DFT results

KN3 (P4/mmm)
functional: PBEsol
harmonic average of the effective mass of holes over crystal directions: 1.946 m₀
elastic stiffness coefficient c11: 40.24 GPa
elastic stiffness coefficient c12: 5.60 GPa
elastic stiffness coefficient c13: 10.96 GPa
elastic stiffness coefficient c33: 94.09 GPa

AgOY (P4/nmm), cell parameters taken from LaAgO
functional: PBEsol
remark: without LO-TO splitting
ω_max(Γ): 467 1/cm

MgCdO2 (R3m)
functional: HSE06
calculated minimum direct band gap: 2.173 eV

Te4TiZr (P2/m), [001] axis strained by -3%, remaining dimensions unchanged
functional: r2SCAN+D3(BJ)
lowest zone-center optical phonon frequency (negative if imaginary): 80.04 1/cm

AuMgPdZr (F-43m)
functional: PET-OMat-S (machine-learned potential)
lowest zone-center optical phonon frequency (negative if imaginary): 59.03 1/cm

PdRh2Zn3 (P4/mmm)
functional: HSE06
volume per atom: 13.6 Å3/atom

WRuSi2 (P-6m2)
functional: LDA
ΔHf: -0.29 eV atom⁻¹

KMgNa2P4RbZn3 (Cm)
functional: PBEsol
remark: doubtful
total (electronic + ionic) dielectric constant: 15.5

MgZr3 (P-6m2)
functional: PET-OMat-S (machine-learned potential)
elastic stiffness coefficient c44: 25.08 GPa
Poisson's ratio (Voigt–Reuss–Hill average): 0.320
polycrystalline longitudinal sound velocity: 4.513 km/s
polycrystalline shear wave velocity: 2.320 km/s
Debye temperature derived from elastic moduli: 270.6 K

orthorhombic-II HfO2, -3% [010] uniaxial strain
functional: HSE06+BSE
n(589 nm) with excitonic effects: 2.349
measured: unstrained HfO2 (phase not stated): refractive index = 2.08 (at 480 nm)

B1 BaO, under an applied pressure of 4 GPa
functional: PBEsol
calculated minimum direct band gap: 1.644 eV
measured: BaO (NaCl type, Fm-3m) at ambient pressure: smallest direct gap = 3.98 eV (single crystal, 2 K, direct gap at X point)

SrPbCu2As2 (P-3m1)
functional: HSE12
Voigt–Reuss–Hill shear modulus: 38.14 GPa
E_VRH: 95.51 GPa
elastic stiffness coefficient c11: 133.5 GPa
elastic stiffness coefficient c12: 40.89 GPa
elastic stiffness coefficient c13: 39.24 GPa
elastic stiffness coefficient c33: 85.26 GPa

MgYZn2Hg (I-4m2)
functional: vdW-DF-C09
lowest zone-center optical phonon frequency (negative if imaginary): 91.44 1/cm

KLi2Sb (R-3m)
functional: PET-OMAD-S+D3(BJ) (machine-learned potential)
elastic stiffness coefficient c11: 74.72 GPa
elastic stiffness coefficient c12: 1.59 GPa
elastic stiffness coefficient c13: 10.59 GPa
elastic stiffness coefficient c33: 1.58 GPa
elastic stiffness coefficient c44: 13.35 GPa

InPd5 (R32)
functional: PBEsol
remark: without LO-TO splitting
ω_max(Γ): 211 1/cm

AuRbSe2Te (C2/c)
functional: PBEsol
bulk elastic modulus: 19 GPa

Al2IrPt2 (P-3m1), under an applied pressure of 5 GPa
functional: sX-LDA
volume per atom: 14.1 Å3/atom

O4RhScZn (Imma), +1.5% biaxial strain parallel to (100)
functional: PBEsol
remark: doubtful
total (electronic + ionic) dielectric constant: 16.0

CsLuTeSe (R3m)
functional: r²SCAN
calculated minimum direct band gap: 2.171 eV

Al2MnPd9 (P-3m1)
functional: PBEsol
D(E) averaged from about 0.4 eV below to about 0.4 eV above EF: 0.788 states/eV per atom
spin polarization around the Fermi energy: 8.17 %
Voigt–Reuss–Hill shear modulus: 60.52 GPa
E_VRH: 163.9 GPa
highest Γ-point phonon frequency of the simulation cell: 248.5 1/cm
maximum spin magnetic moment on a single atom: 3.821 μB

chalcopyrite MgSiAs2 (I-42d), +3.6% shear strain between [001] and [100]
functional: r²SCAN
total (electronic + ionic) dielectric constant: 10.9

MgPb2S2Se (Immm)
functional: SevenNet-l3i5 (machine-learned potential)
volume per atom: 24.9 Å3/atom

B2 AlRu, shear strain of +1.5% between the [001] and [110] directions
functional: HSE06
calculated energy band gap: 0.00 eV
measured: unstrained AlRu (Pm-3m): band gap = 0 eV (metallic, no gap)

BCl2F (Cmcm)
functional: HSE06+D3
calculated minimum direct band gap: 7.084 eV